DFT results

With DD-PBE0, we obtain for BaBi2Al2O7 (barium bismuth aluminum oxide) (R32) ((0001) in-plane biaxial strain of -0.75%) a calculated smallest direct gap of 5.887 eV.
Calculations on the Sr-Cd-Bi compound Sr2CdBi2 (Cmc21) with PET-OMat-S (machine-learned potential) yield a volume of 36.4 Å³/atom.
Calculations on PbB2ZrS3O3 (P1) with r2SCAN+rVV10 yield a calculated smallest direct gap of 2.729 eV.
With vdW-DF-cx, we obtain for Mg2ZrO4 (magnesium zirconium oxide) (Pbam) a mean electron mass of 1.19 m_e.
Calculations on the Mg-Pt-Co-Ni compound Mg3Pt6CoNi2 (C2/m) with SOGGA yield a density of states within about 0.4 eV of the Fermi level of 0.837 states/eV per atom, a spin polarisation near the Fermi level of -31.12 %, a largest spin moment on one atom of 1.827 μB and an energy of mixing from MgPt2Ni and MgPt2Co in the Cmmm structure of -1.632 meV/atom.
With GAM, we obtain for BeZn2Te3 (beryllium zinc telluride) (Imm2) an energy of formation of -0.15 eV/atom.
Calculations on ordered Ba0.5Sr0.25Ca0.25 (P4mm) with PBEsol yield an elastic constant C13 of 9.61 GPa, an elastic constant C33 of 15.88 GPa, an elastic constant C44 of 12.11 GPa, a Drude plasma energy (mean over directions) of 1.755 eV, a Drude plasma energy (in the basal plane) of 1.692 eV and a resistivity times mean free path, ρλ (mean over directions) of 44.54 10⁻¹⁶ Ω m².
Calculations on InAl2N3 (indium aluminum nitride) (P-3m1) (at a pressure of 12 GPa) with r2SCAN yield a lattice constant a of 2.955 Å, a lattice constant c of 7.346 Å, a density of 6.299 g/cm³, a mean distance to the nearest neighbour of 2.064 Å, a shortest distance from N to its first shell of neighbours of 2.024 Å and a longest distance from N to its first shell of neighbours of 2.237 Å.
Calculations on NbS (niobium monosulfide) (P-6m2) with MACE-MPA-0 (machine-learned potential) yield a volume of 15.5 Å³/atom. In the lab, NbS (P-6m2) shows a volume of 15.55 Å³/atom (diffraction).
Calculations on the Ta-Ti-Co compound Ta2TiCo9 (P-3m1) with EAM (force field) (remark: without LO-TO splitting) yield a top optical phonon of 341 cm-1.
Calculations on Sr6AgN (C2/m) with LDA yield a density of states within about 0.2 eV of the Fermi level of 0.750 states/eV per atom.
With PBEsol, we obtain for the Li-Ag-Cu compound Li5AgCu4 (Cmmm) (remark: doubtful: the cell and its end members may not have kept one structure) an energy of mixing from Ag3Cu2 and Li3Cu2 in the I4/mmm structure of -61.40 meV/atom.
With HSE06, we obtain for ordered Ge0.375Si0.625 (I-42m) (remark: without LO-TO splitting) a top optical phonon of 488 cm-1.
Calculations on KCa2InBr6 (potassium calcium indium bromide) (R3) with PBEsol yield a volume of 33.8 Å³/atom.
Calculations on the Sr-Cu-In compound Sr2Cu2In (Immm) with PBEsol yield a phonon-limited resistivity at 300 K of 28.6 μΩ cm.
With LDA, we obtain for the Zn-Pt compound ZnPt5 (C2/m) a volume of 14.4 Å³/atom.
With LDA, we obtain for the Sn-Pb compound Sn3Pb (Pm-3m) a calculated band gap of 0.00 eV.
Calculations on ordered CdSn0.5Ge0.5N2 (I-4) with WC yield a volume of 14.2 Å³/atom.
Calculations on LaAu2Ge2 (I4/mmm) with HSEsol yield a density of states within about 0.2 eV of the Fermi level of 0.205 states/eV per atom.
With PET-OMat-S (machine-learned potential), we obtain for Cr3N (chromium nitride) (P6322) a volume of 10.1 Å³/atom.
With rVV10, we obtain for C2F6O3 (P-1) (at a pressure of 3 GPa) a volume of 10.4 Å³/atom. As measured, C2F6O3 (P-1) at ambient pressure has a volume of 12.73 Å³/atom (diffraction).
Calculations on ordered In0.5Al0.5P (P-4m2) with PBEsol yield a volume of 22.8 Å³/atom.
With r2SCAN+SOC, we obtain for NiCuTe (nickel copper telluride) (F-43m) (under biaxial strain of -3% in the (001) plane, other dimensions fixed) a density of states within about 0.2 eV of the Fermi level of 0.467 states/eV per atom, a mean Fermi velocity of 6.427 10⁵ m/s, an energy relative to the unstrained cell of 24.37 meV/atom and a mean in-plane stress, positive in tension of -8.485 GPa.
With PET-OMAD-S (machine-learned potential), we obtain for SrAs2Se2S2 (P1) a bulk modulus of 22 GPa.